Ga4AlN5 (R-3m) by PBEsol → volume 9 Å³ per atom
tetragonal CsSrBrCl2 (P4/mmm, No. 123) by PET-MAD-S 1.6 (machine-learned potential) → bulk modulus 21 GPa
zabuyelite (Li2CO3) (C2/c), +2.4% biaxial strain in the (001) plane by PBEsol → static permittivity 6 [experiment: unstrained Li2CO3 (C2/c): static permittivity = 4.9 (291 K, at 200 kHz)]
InSbSe2Te (R3m) by SevenNet-0+D3(BJ) (machine-learned potential) (remark: without LO-TO splitting) → top optical phonon 182 cm⁻¹
cubic La3YFe4O12 (Im-3m, No. 229) by PBEsol → volume 11 Å³ per atom
monoclinic HfSn3O8 (P2/m, No. 10) by PBE → mean electron mass 0.24 electron masses
hexagonal diyttrium dioxide sulfide by PBE → calculated band gap 3.0 eV [experiment: band gap = 4.8 eV]
trigonal Ba3SeTe2 (P3m1, No. 156), P3m1 ordering, 31% unlike pairs by HSE06 (remark: doubtful: it includes the strain energy of another functional's geometry) → energy relative to the P-6m2 order with 38% unlike pairs -6.475 meV/atom
CuAu-ordered GaAlAs2 (P-4m2, No. 115) by PBE+D3(BJ) → volume 23 Å³ per atom
Fe2P-type Pt2Ge, uniaxially strained by +0.75% along [1-100] by PBEsol → density of states within about 0.2 eV of the Fermi level 0.221 states/eV per atom
tetragonal TaNbO5 (I4mm, No. 107), at 8 GPa by HSE06@PBE → calculated band gap 3.3 eV
cubic barium yttrium niobate (Ba2YNbO6) (Fm-3m, No. 225), under biaxial strain of -1% in the (111) plane by PBEsol → static permittivity 74 [experiment: unstrained Ba2YNbO6 (Fm-3m): static permittivity = 33 (at 1 MHz)]